Formula, Symmetry, System, Theory, Remark, Result, experiment
In2Ga3P5, "Imm2, #44", -0.8% biaxial strain in the (100) plane, HSE06 hybrid DFT, -, mean electron mass 0.12 m_e, -
bismuth trioxide, "P-42_1c, #114", -, GGA-PBEsol, -, bulk modulus 29 GPa, "bulk modulus 38 GPa (powder, synchrotron X-ray diffraction in a diamond anvil cell)"
C2F6Hg2O6S2, "P-1, #2", at 6 GPa, HSE06+D3(BJ), -, volume 12.1 Å³/atom, C2F6Hg2O6S2 (P-1) at ambient pressure: volume 15.53 Å³/atom (diffraction)
PtO2F, "C222_1, #20", -, HSE06 hybrid DFT, doubtful: it relaxed to a cell whose proportions differ from the given one's by over 8%; without LO-TO splitting, top optical phonon 1130 cm-1, -
RbFeF6, "R-3m, #166", spins up-up-down, GGA-PBEsol, -, largest spin moment on one atom 2.298 μB; energy relative to the parallel start -2.398 meV per Fe atom, -
antimony selenide bromide, "P3m1, #156", P3m1 order with 25% unlike pairs, rev-vdW-DF2, -, volume 28.9 Å³/atom, -
BaAuNiF6, C2, -, GGA-PBEsol, -, volume 16.6 Å³/atom, -
C3H12AlN, R3m, on the lattice of C3H12GaN, RS-DDH, -, calculated band gap 8.61 eV, -
Li2BaGeS3Se, "Cm, #8", -, HSE06 hybrid DFT, -, calculated band gap 2.99 eV, -
RhPdAs, P-62m, -, r2SCAN meta-GGA, -, lattice constant a 6.448 Å; lattice constant c 3.722 Å; density 10.56 g/cm³; mean distance to the nearest neighbour 2.469 Å; shortest distance from As to its first shell of neighbours 2.405 Å; longest distance from As to its first shell of neighbours 2.715 Å, -
IrNi4Ag, "P3m1, #156", -, r2SCAN meta-GGA, -, volume 12.6 Å³/atom, -
NbV7B8, "C2, #5", +2% biaxial strain in the (001) plane, HSE06 hybrid DFT, -, calculated band gap 0.00 eV, -
AlBNSb, P3m1, -, optB86b-vdW, -, calculated band gap 0.00 eV, -
Zr3Pt4Sb4, "I-42m, #121", -, HSE06 hybrid DFT, -, calculated smallest direct gap 1.912 eV; hole mass (harmonic mean over directions) 0.476 m_e, -
YLuCl2Br4, C2, -0.75% biaxial strain in the (001) plane, PET-MAD-S 1.6+D3(BJ) (machine-learned potential), -, "energy relative to the unstrained cell 0.456 meV/atom; mean in-plane stress, positive in tension -0.299 GPa", -
BaZrF6, Fm-3m, -0.75% biaxial strain in the (110) plane, HSE06 hybrid DFT, -, calculated band gap 9.18 eV, -
Sr2SI2, "R-3m, #166", -, DFT-LDA, -, volume 34.1 Å³/atom, -
Li2CN2, I4/mmm, -, r2SCAN meta-GGA, -, hole mass (harmonic mean over directions) 1.154 m_e, -
FeN, I4/mmm, -, PET-OMat-S (machine-learned potential), -, shear modulus (Hill average) 117.0 GPa; Young's modulus (Hill average) 297.3 GPa; Poisson's ratio (Hill average) 0.271; longitudinal speed of sound in a polycrystal 7.260 km/s; transverse speed of sound in a polycrystal 4.069 km/s; elastic Debye temperature 668.3 K, -
CoIrNiAl, "Pmmm, #47", -, MS-B86bl, -, calculated band gap 0.00 eV, -
Ir2NiSi2, "P3m1, #156", -, PET-OMat-S (machine-learned potential), -, lowest optical phonon at the zone centre (negative if imaginary) 43.76 cm⁻¹, -
FeCoNi5, "Imm2, #44", on the lattice of FeNi5Pt, GGA-PBEsol, -, density of states within about 0.2 eV of the Fermi level 1.348 states/eV per atom; spin polarisation near the Fermi level -74.70 %; largest spin moment on one atom 2.688 μB, -
MgCd3SeTe3, R3m, -, GGA-PBEsol, -, energy of formation -0.55 eV/atom, -
Ca3WO6, P21/c, "+1.5% biaxial strain in the (100) plane, other dimensions held", HSE06 hybrid DFT, -, calculated band gap 4.67 eV, "unstrained Ca3WO6 (P21/c): band gap 3.6 eV (powder, diffuse reflectance)"
ZnHfN2, "I4_1/amd, #141", -, vdW-DF-cx, -, mean electron mass 0.37 m_e, -
C2H6Mg, "P2_1/c, #14", -, AM05, -, mean electron mass 0.46 m_e, -
C6H5IN2, "P-1, #2", -, DD-RSH-CAM, -, calculated band gap 3.43 eV, -
tricalcium diarsenide, "P6_3/mmc, #194", -, GGA-PBEsol, -, lowest optical phonon at the zone centre (negative if imaginary) 10.75 cm⁻¹; mean electronic relative permittivity 6.645; onset of strong absorption (10 per μm) 2.123 eV; reflectance at 589 nm 31.86 %; refractive index at 589 nm 3.533; extinction coefficient at 589 nm 0.437, -
V2SSe3, Pmm2, -, PBEsol+DMFT, -, largest lasting moment of a d shell in the paramagnet 0.642 μB; largest instantaneous moment of a d shell 1.882 μB; mass enhancement of the quasiparticles 1.651, -
AsSO, I4/mmm, -, GGA-PBEsol, -, lowest optical phonon at the zone centre (negative if imaginary) -188.4 cm⁻¹, -
V3Mn2Al, "P4/mmm, #123", -, HSE06 hybrid DFT, -, calculated band gap 0.00 eV, -
AgGe2P3, Imm2, -, GGA-PBEsol, -, energy of formation 0.00 eV/atom, -